First-principles data

TiCo2As (Fm-3m) by r2SCAN → bulk modulus 177 GPa
orthorhombic Ge2Mn (Pmmm, #47) by r2SCAN → bulk modulus 78 GPa
YCu2O4 (C2/c) by r2SCAN+U → bulk modulus 173 GPa
orthorhombic molybdenum hemicarbide by r2SCAN → bulk modulus 308 GPa [experiment: bulk modulus = 307 GPa (by high-pressure x-ray diffraction)]
orthorhombic BNbNi (Pnma, #62) by r2SCAN → bulk modulus 271 GPa
tetragonal CdMn4O5 (I-4, #82) by r2SCAN+U → bulk modulus 117 GPa
rhombohedral As4Hg9O16 (R3c, #161) by r2SCAN+rVV10 → bulk modulus 69 GPa
NaCr2W2OF11 (C2) by r2SCAN+U → bulk modulus 48 GPa
Y2Fe3CoSi4 (P-4m2) by r2SCAN → bulk modulus 124 GPa
hexagonal BaNi2Pd3 (P6/mmm, #191) by r2SCAN → bulk modulus 110 GPa
hexagonal C2SiV3 (P63/mmc, #194) by r2SCAN → bulk modulus 237 GPa
SnGeSeS (P21/m) by r2SCAN+rVV10 → bulk modulus 30 GPa